How well do first-principles methods describe Na2Ta4O11 (R-3c)?

Band gap. Calculations give 3.50 eV with DFT-PBEsol, 5.37 eV with PBEsol-1/2, on the r2SCAN structure, 3.82 eV with MS2, 3.90 eV with r2SCAN+rVV10, corrected for spin-orbit coupling, 4.86 eV with r2SCANh, 3.57 eV with DFT (LDA), 3.88 eV with r2SCAN, corrected for spin-orbit coupling, 3.37 eV with vdW-DF2, 5.52 eV with an optimally tuned hybrid with spin-orbit coupling, 5.82 eV with PBE0, 3.53 eV with AM05, 5.05 eV with DFT-HSE06, 3.51 eV with DFT-PBE and 4.91 eV with HSE06 with spin-orbit coupling, on the r2SCAN structure. In the lab it is 4.1 eV (powder, UV-vis diffuse reflectance) and 4.3 eV (powder).

Density. Calculations give 7.69 g/cm³ with r2SCAN+U, 7.74 g/cm³ with r2SCANh and 7.69 g/cm³ with DFT-r2SCAN. Experiment gives 7.706 g/cm³ (natrotantite, calculated from X-ray cell).

Volume. Calculations give 11.99 Å³/atom with PBE0, 12.53 Å³/atom with revPBE, 12 Å³/atom with DFT-PBEsol, 11.77 Å³/atom with HSEsol, 11.69 Å³/atom with DFT (LDA), 12.21 Å³/atom with optB88-vdW, 12.02 Å³/atom with DFT-r2SCAN, 12.14 Å³/atom with revTPSS, 12.33 Å³/atom with DFT-PBE, 11.94 Å³/atom with DFT-HSE06, 11.96 Å³/atom with r2SCAN+D4, 11.96 Å³/atom with MS2, 12.1 Å³/atom with vdW-DF3-opt2 and 12.11 Å³/atom with optB86b-vdW. Measurements give 11.92 Å³/atom (293 K, diffraction) and 11.99 Å³/atom (diffraction).

Lattice constant a. Calculations give 6.267 Å with DFT-PBE, 6.198 Å with DFT-PBEsol, 6.332 Å with BLYP, 6.142 Å with DFT (LDA), 6.194 Å with SCAN, 6.229 Å with rev-vdW-DF2, 6.265 Å with B3LYP, 6.203 Å with r2SCAN+D4, 6.212 Å with DFT-r2SCAN, 6.157 Å with HSE06+D3, 6.205 Å with PBE0, 6.197 Å with DFT-HSE06, 6.225 Å with revTPSS and 6.363 Å with vdW-DF2. Measurements give 6.209 Å (natrotantite), 6.208 Å (hexagonal) and 6.198 Å (natrotantite).

Lattice constant c. Calculations give 36.75 Å with revPBE+D3, 36.74 Å with DFT-PBEsol, 36.5 Å with DFT (LDA), 37.22 Å with BLYP, 37.13 Å with revPBE, 36.63 Å with DFT-HSE06, 36.7 Å with DFT-r2SCAN, 36.62 Å with r2SCAN+D4, 36.67 Å with PBE0, 37.08 Å with rVV10, 36.49 Å with r2SCAN0, 36.55 Å with SCAN, 36.99 Å with DFT-PBE and 36.86 Å with rev-vdW-DF2. In the lab it is 36.609 Å (natrotantite), 36.619 Å (diffraction) and 36.56 Å (natrotantite).

Direct gap. Calculations give 3.91 eV with MS2, 4.14 eV with r2SCAN+D4, 4.13 eV with DFT-r2SCAN, 3.61 eV with DFT-PBE, 5.18 eV with DFT-HSE06, 4.70 eV with TASK, on the r2SCAN structure, 4.08 eV with r2SCAN+rVV10, corrected for spin-orbit coupling, 3.62 eV with vdW-DF3-opt2, 5.96 eV with PBE0, 5.15 eV with HSE06, corrected for spin-orbit coupling, 3.63 eV with optB86b-vdW, 10.68 eV with LC-ωPBE, on the r2SCAN structure, 3.64 eV with DFT-PBEsol and 3.68 eV with DFT (LDA). Experiment gives 4.5 eV (smallest direct gap, powder, UV-vis diffuse reflectance).